Q: What does MACE-MPA-0 (machine-learned potential) give for Ba₂ZrSi₂O₈ in P4bm?
A: The volume per atom is 15.9 A^3/atom.

Measurements on WS2 (R3m) find a volume of 17.74 Å³/atom (diffraction).
Q: What does r2SCAN+D3(BJ) give for 3R-WS₂?
A: The volume per atom is 18.0 A^3/atom.

Q: What does PBE+D3(BJ) give for AgInBi in Imm2?
A: The volume per atom is 24.4 A^3/atom.

Q: What does rigid-ion Morse (force field) give for ordered Ba₀.₅Sr₀.₅TiO₃ in Fm3̄m (+3% biaxial strain in the (111) plane)?
A: The volume per atom is 13.0 A^3/atom.